DFT results

With DFT-PBEsol, we obtain for rhombohedral KNbO$_3$ a ΔH$_f$ of -2.62 eV atom⁻¹. In the lab, KNbO3 (orthorhombic perovskite, Amm2) shows a formation enthalpy of -1336 kJ/mol (powder, 298 K, oxide melt solution calorimetry with thermochemical cycle).

With DFT-PBEsol, we obtain for Pb$_2$STe (Cm) a ΔH$_f$ of -0.43 eV atom⁻¹.

Calculations on Au2HgSiSTe3 (Cm) with DFT-PBEsol yield a ΔH$_f$ of -0.06 eV atom⁻¹.

With MS2, we obtain for Ti$_2$TaW$_6$ (C2/m) (remark: doubtful: it includes the strain energy of another functional's geometry) a ΔH$_f$ of -0.05 eV atom⁻¹.

Calculations on SrCa4O5 (C2/m) with DFT-PBEsol yield a ΔH$_f$ of -3.00 eV atom⁻¹.

With SevenNet-l3i5+D3(BJ) (machine-learned potential), we obtain for K2Ge2H4ICl (Pm) (remark: doubtful: it relaxed to a cell whose proportions differ from the given one's by over 8%) a ΔH$_f$ of -0.44 eV atom⁻¹.

With DFT-PBEsol, we obtain for PdCoNi$_2$B$_4$ (Pm) a ΔH$_f$ of -0.24 eV atom⁻¹.

Calculations on Cd3Zn3Se5Te (P3m1) with WC (remark: doubtful: it includes the strain energy of another functional's geometry) yield a ΔH$_f$ of -0.47 eV atom⁻¹.

Calculations on monoclinic Ta₂ReS₆ (Cm) with vdW-DF3-opt2 yield a ΔH$_f$ of -1.13 eV atom⁻¹.

Calculations on Zn$_3$HgSSe$_3$ (Pm) with DFT-PBEsol yield a ΔH$_f$ of -0.54 eV atom⁻¹.

With DFT-r2SCAN, we obtain for AuGe$_4$ (P3$_1$21) a ΔH$_f$ of 0.31 eV atom⁻¹.

With MS-PBEl, we obtain for PbSn4ZnSe6 (P2/m) a ΔH$_f$ of -0.33 eV atom⁻¹.

Calculations on AgIn$_3$N$_2$Se$_2$ (P-4m2) with SG4 yield a ΔH$_f$ of -0.05 eV atom⁻¹.

With BEEF-vdW, we obtain for NiCuIn$_2$ (P-6m2) a ΔH$_f$ of 0.14 eV atom⁻¹.

With DFT-r2SCAN, we obtain for TiAl2Pt (P4/mmm) (remark: doubtful: it includes the strain energy of another functional's geometry) a ΔH$_f$ of -0.82 eV atom⁻¹.

Calculations on CrTiTaC3 (Imm2) with DFT-PBEsol yield a ΔH$_f$ of -0.48 eV atom⁻¹.

With DFT-r2SCAN, we obtain for Lu$_3$Se$_2$S (Immm) a ΔH$_f$ of -1.87 eV atom⁻¹.

Calculations on Sn$_8$Ge$_3$Pb$_5$ (Pm) with PET-OMAD-S (machine-learned potential) yield a ΔH$_f$ of 0.14 eV atom⁻¹.

Calculations on TaPt (Pm-3m) with DFT-PBEsol yield a ΔH$_f$ of -0.29 eV atom⁻¹.

With DFT-PBEsol, we obtain for La$_2$CuP$_2$O (C2/m) a ΔH$_f$ of -1.80 eV atom⁻¹.

Calculations on ScSb (P213) with TM yield a ΔH$_f$ of -0.89 eV atom⁻¹. Experiment gives ScSb (Fm-3m) a formation enthalpy of -224 kJ/mol, or -1.161 eV/atom (298 K, direct synthesis calorimetry).

Calculations on Cs$_3$RbSe$_2$ (Fmmm) with SevenNet-0+D3(BJ) (machine-learned potential) yield a ΔH$_f$ of -1.11 eV atom⁻¹.

Calculations on CaLiBi (P4/nmm) with OFR2 yield a ΔH$_f$ of -0.87 eV atom⁻¹.

Calculations on MgTaCoAu (P4mm) with DFT-PBEsol yield a ΔH$_f$ of -0.19 eV atom⁻¹.